NiAgIn4 (I422), +1% biaxial strain in the (001) plane
functional: PBE
DOS near EF (about ±0.2 eV): 0.499 states/eV per atom
E_strained − E_unstrained: 1.371 meV per atom
average in-plane normal stress (+ tensile, − compressive): 1.044 GPa

SnI2, sheet
functional: PBEsol
mean 2D Young's modulus: 15.06 N/m

In4Te2SeS (#156)
functional: vdW-DF-C09
mean atomic volume: 31.5 Å³/atom

BSb, two-dimensional crystal
functional: r²SCAN+D3(BJ)
mean 2D Young's modulus: 93.16 N/m

ZrSSe, two-dimensional crystal
functional: vdW-DF-C09
remark: doubtful
ionization potential: 6.69 eV

SbIn2Bi3 (P-6m2)
functional: r²SCAN+D3(BJ)
remark: doubtful
DOS near EF (about ±0.2 eV): 0.561 states/eV per atom

MgZn2Te3 (#156), +1.6% equibiaxial strain in (11-20), other strain components zero
functional: PBEsol
E_strained − E_unstrained: 4.566 meV per atom
average in-plane normal stress (+ tensile, − compressive): 1.572 GPa

Sc2AlInN4 (#8)
functional: vdW-DF-cx
computed band gap: 1.32 eV

body-centered tetragonal In
functional: r2SCAN
DOS near EF (about ±0.2 eV): 0.424 states/eV per atom
⟨vF⟩: 15.77 10⁵ m/s

β-quartz GeO2
functional: HSEsol
computed band gap: 5.13 eV
lab value: GeO2 (rutile, P42/mnm): band gap = 4.68 eV

ScNbO4 (#65)
functional: SCAN
computed band gap: 2.55 eV
lab value: ScNbO4 (monoclinic wolframite-type, P2/c): band gap = 4.8 eV (powder, UV-vis diffuse reflectance)

W3Mo4 (#160)
functional: PET-OMAD-S (machine-learned potential)
remark: without LO-TO splitting
maximum zone-center phonon frequency (no LO-TO splitting): 226 cm⁻¹